Calculated properties

crystal & space group & functional & remark & E$_{f}$ [eV/atom] & experiment \\
\hline
InSiS$_{3}$ & #12 & SG4 & doubtful: it includes the strain energy of another functional's geometry & -0.50 & - \\
Rh$_{4}$CuCoTi$_{6}$ & #139 & r2SCAN & - & -0.62 & - \\
Nb3SnS7Se & P3m1 & BEEF-vdW & - & -0.80 & - \\
LaPtNiGa & R3m & r2SCAN & - & -0.80 & - \\
GaNaSTe & #9 & r2SCAN+SOC & - & -0.92 & - \\
cubic aluminum monophosphide & - & PBEsol & - & -0.57 & formation enthalpy = -166.5 kJ/mol (single crystal, 298 K) \\
YScAlN3 & P3m1 & rev-vdW-DF2 & - & -1.68 & - \\
W$_{3}$MoO$_{12}$ & #6 & r2SCAN & - & -2.25 & - \\
BiGaSeTe2 & R-3m & LDA & doubtful: it includes the strain energy of another functional's geometry & -0.21 & - \\
InCo$_{3}$N & #221 & LDA & doubtful: it includes the strain energy of another functional's geometry & -0.22 & - \\
BeZn2CdTe4 & Pm & HSE06 & - & -0.55 & - \\
AlGa$_{4}$P$_{4}$As & #44 & rMS-RPBEl & - & -0.44 & - \\
Al$_{4}$AuRu$_{3}$ & #47 & HSE06 & doubtful: it includes the strain energy of another functional's geometry & -0.85 & - \\
Mg$_{3}$LiSc$_{8}$ & #8 & LDA & doubtful: it includes the strain energy of another functional's geometry & 0.04 & - \\
CoVSi & #189 & AM05 & - & -0.63 & - \\
Ti$_{2}$N (dititanium nitride) & #63 & HSE06 & doubtful: it includes the strain energy of another functional's geometry & -1.39 & Ti2N (P42/mnm): formation enthalpy = -397.4 kJ/mol, or -1.373 eV/atom (handbook value quoted as experimental) \\
Ge2MgSe2Te & Immm & HSE06 & - & -0.45 & - \\
Nb3NiMo4 & P4/mmm & PET-OMat-S (machine-learned potential) & - & 0.02 & - \\
AlMg$_{3}$Ba$_{2}$ & #166 & HSE06 & - & -0.11 & - \\
La4Au2Zn3Ag3 & Fmm2 & PBEsol & - & -0.47 & - \\
Ga$_{2}$Ru$_{3}$Ta & #123 & HSE06 & - & -0.65 & - \\
KAcSn2Se4 & I4/mmm & PBEsol & - & -1.06 & - \\
TiTaGe & #139 & r2SCAN+rVV10 & doubtful: it includes the strain energy of another functional's geometry & -0.48 & - \\
Sn$_{5}$Si$_{3}$ & #38 & PBEsol & - & 0.14 & - \\
AlGaScN$_{3}$ & #44 & SCAN+rVV10 & - & -1.27 & - \\
ZnPb$_{3}$STe$_{2}$Se & #6 & LDA & - & -0.38 & - \\
Al$_{2}$GaInLa & #63 & BEEF-vdW & - & -0.32 & - \\
BeZnSi$_{2}$Bi$_{4}$ & #82 & PBEsol & - & 0.29 & - \\
Li2PbSnS2Se2 & C2 & PBEsol & - & -0.78 & - \\
GaIrZrMg & #216 & SG4 & - & -0.59 & - \\
BaAgBiS3 & #11 & HSE06 & - & -0.98 & - \\
NiCaBaSbO$_{6}$ & #216 & HSE06 & - & -1.83 & - \\